First-principles data

Q: What does PBEsol give for tetragonal TaCo8 [I4/mmm, no. 139] (FM state)?
A: The net spin moment is 1.1 μB per atom.

Task: estimate the r2SCANh result for rhombohedral ordered Hg0.75Zn0.25S0.25Te0.75 [R3m, no. 160] (sheared by +5.4% between the [11-20] and [0001] axes) (remark: doubtful: the cell may not be fully relaxed).
Answer: theoretical bandgap 0.6 eV

Q: What does AM05 give for tetragonal Na2SiMoN4 [I-4, no. 82]?
A: The conduction-band effective mass is 1.64 m₀.

Task: estimate the evGW@r2SCAN result for CsK2F3 [P-3m1].
Answer: theoretical smallest direct gap 10.75 eV

Q: What does HSE06 give for rhombohedral Sc2FeCo3 [R-3m, no. 166]?
A: The formation energy from the elements is -0.3 eV atom⁻¹.

Q: What does rev-vdW-DF2 give for V2GaC [P63/mmc] (+1% biaxial strain in the (0001) plane)?
A: The D(E) averaged from about 0.2 eV below to about 0.2 eV above E_F is 0.583 states/eV per atom.

Task: estimate the PBEsol result for tetragonal Ti2Ni4CdGa [P4/mmm, no. 123].
Answer: stiffness matrix element C33 172.6 GPa, stiffness matrix element C44 60.68 GPa, Poisson's ratio (Hill) 0.387, longitudinal acoustic velocity (polycrystalline average) 5.179 km/s, S-wave velocity of the polycrystalline material 2.221 km/s and θ_D from elastic constants 317.4 K

Task: estimate the SCAN result for monoclinic InAl3BAs5 [Cm, no. 8].
Answer: harmonic mean of the directional hole effective masses 0.210 m₀

Task: estimate the MACE-MPA-0 (machine-learned potential) result for orthorhombic Ni3Ag3Ga2 [Pmmm, no. 47] (remark: without LO-TO splitting).
Answer: highest Γ-point phonon frequency 211 cm-1

Task: estimate the r2SCAN+D3(BJ) result for orthorhombic C8O4Te2 [Pnnm, no. 58] ((001) biaxial strain, ε = +2%).
Answer: lowest q = 0 optical phonon frequency ν_opt (minus sign if imaginary) 19.86 cm-1

Q: What does r2SCAN+D3(BJ) give for TiSn3SSe7 [Pm]?
A: The D_calc is 5.495 g cm⁻³, the ⟨d_NN⟩ is 2.621 Å, the lattice parameter along the a axis is 6.556 Å, the length of lattice vector b is 3.748 Å, the lattice constant c is 12.34 Å and the ∠(a, c) of the conventional cell is 99.85 degrees.

Q: What does r2SCAN give for Ca2Cr2O5 [P4/mmm] (remark: not the ground state)?
A: The net spin moment is 0.7 μB per atom.

Task: estimate the PBEsol result for monoclinic Pt4MgGa5 [Cm, no. 8] (uniaxial [001] strain of +2%).
Answer: volume per atom 17 Å³ per atom

Q: What does HSE06+D3 give for Hf2Zr2S7Se [P3m1]?
A: The volume per atom is 23 Å³ per atom.

Q: What does MACE-MPA-0+D3(BJ) (machine-learned potential) give for triclinic ordered Hg0.5Zn0.5Se0.5Te0.5 [P1, no. 1] (P1 site ordering, fraction of unlike pairs = 58%)?
A: The S-wave velocity of the polycrystalline material is 1.502 km/s and the θ_D from elastic constants is 164.3 K.

Task: estimate the vdW-DF-cx result for rutile VO2 (uniaxial [110] strain of +1.2%).
Answer: theoretical bandgap 0.0 eV
As measured, unstrained VO2 (monoclinic M) has a band gap of 0.7 eV (approximate, insulating low-temperature phase).

Q: What does HSEsol give for Pt3S3TeSe2 [Cm] (-0.8% biaxial strain in the (001) plane)?
A: The theoretical bandgap is 0.0 eV.

Q: What does PBEsol give for tetragonal FeAs [I4_1md, no. 109]?
A: The formation energy from the elements is 0.0 eV atom⁻¹.
Experimentally, FeAs (westerveldite, Pnma) has a formation enthalpy of -43.51 kJ/mol (298.15 K).

Task: estimate the PBEsol result for tetragonal CaC2 [I4/mmm, no. 139] ((001) biaxial strain, ε = +1.5%).
Answer: volume per atom 16 Å³ per atom
Experiment gives unstrained CaC2 (P-1) a volume of 16.32 Å³/atom (diffraction).

Task: estimate the rev-vdW-DF2 result for monoclinic Sb2O3 [C2/m, no. 12].
Answer: volume per atom 16 Å³ per atom
Measurements on Sb2O3 (Fd-3m) find a volume of 17.17 Å³/atom (diffraction).

Task: estimate the PBEsol result for tetragonal Np2Rh2Sn [P4/mbm, no. 127].
Answer: lowest q = 0 optical phonon frequency ν_opt (minus sign if imaginary) 53.92 cm-1

Task: estimate the r2SCAN result for Bi2Se3 [P21/m].
Answer: energy at which optical absorption first reaches 10 per micrometre 1.789 eV, spectral reflectance at 589 nm 45.60 %, refractive index n (λ = 589 nm) 4.975, extinction coefficient k at 589 nm 0.938, refractive index n (λ = 193 nm) 0.914 and extinction coefficient k at 193 nm 1.309

Task: estimate the HSE06 result for orthorhombic PdPtNi4B2 [Amm2, no. 38] ((001) biaxial strain, ε = -0.8%) (remark: doubtful: it relaxed to a cell whose proportions differ from the given one's by over 8%).
Answer: theoretical bandgap 0.0 eV

Q: What does HSE06+D3 give for ZrPt2S6 [C2/m] (-1.5% uniaxial strain along [010])?
A: The distance from S to its farthest first-shell neighbor is 2.565 Å and the mean lateral strain ε_lat is 0.458 %.